Calculated properties

1. monoclinic TiO: PBEsol+DMFT at 600 K magnetic ions' share of the states at the poorer edge of the gap by DMFT, taken as 0 if there is no gap or a wide band sets it 0.0 %
2. Ba₃Fe₂O₇ [#68]: r2SCAN+U fit to orders, mean field mean-field Curie temperature by the fit to orders 518 K
3. AgBiCdSe₃ [#63]: DFT-r2SCAN volume 24.5 Å³ per atom
4. SrRuP [#129], treated as non-magnetic: DFT-r2SCAN formation energy -0.95 eV per atom
5. rock-salt LiH: DFT-PBEsol volume 7.9 Å³ per atom; vs observed: volume = 8.45 Å³/atom (diffraction)
6. NiCu₂ [#71]: DFT-r2SCAN formation energy 0.04 eV per atom
7. PdVF₇ [#2]: r2SCAN+U density 4.13 g/cm³, energy above competing phases 60 meV/atom
8. TiICl₂ [#63]: r2SCAN+U+rVV10 formation energy -1.54 eV per atom
9. NaAgO₂ [#63]: DFT-r2SCAN volume 14.3 Å³ per atom
10. BaPt2Sb2 [P4/nmm]: DFT-r2SCAN magnetic moment 0.00 μB per atom
11. TlHgSbTe₃ [#166]: r2SCAN+rVV10 formation energy -0.17 eV per atom
12. DyIr₂Sb [#194]: DFT-PBE formation energy -0.55 eV per atom
13. VF2 [P42/mnm]: r2SCAN+rVV10 volume 12.2 Å³ per atom; vs observed: volume = 12.44 Å³/atom (diffraction)
14. SiCCl3F3 [C2/m]: r2SCAN+rVV10 formation energy -1.59 eV per atom
15. Hg₂As₂O₃ [#199]: r2SCAN+rVV10 formation energy -0.81 eV per atom
16. NaFePdF₆ [#146]: r2SCAN+rVV10 volume 13.6 Å³ per atom
17. HoVRu4Ge2 [I41/amd], no spin: DFT-PBE formation energy -0.40 eV per atom
18. KFeTi₃O₈ [#8]: r2SCAN+U volume 11.8 Å³ per atom
19. BaUSb₃ [#139]: DFT-PBE magnetic moment 0.00 μB per atom
20. Tl₂PdF₄ [#139]: DFT-r2SCAN formation energy -1.72 eV per atom
21. MgMnTeO₆ [#149]: r2SCAN+U density 5.18 g/cm³, energy above competing phases -17 meV/atom
22. BiFeB2O6 [R-3]: a learned potential, on a structure that the potential relaxed and DFT didn't volume by a learned potential, on a structure that it relaxed and DFT didn't 10.64 Å³ per atom, formation energy by a learned potential, on a structure that it relaxed and DFT didn't -2.103 eV per atom, energy above rivals by a learned potential, on a structure that it relaxed and DFT didn't 25 meV per atom
23. Cs₂C(CN) [#139]: DFT-r2SCAN density 3.28 g/cm³, energy above competing phases 210 meV/atom, cohesive energy 4.38 eV/atom
24. OsF₄ [#43]: r2SCAN+rVV10 computed least direct gap 0.40 eV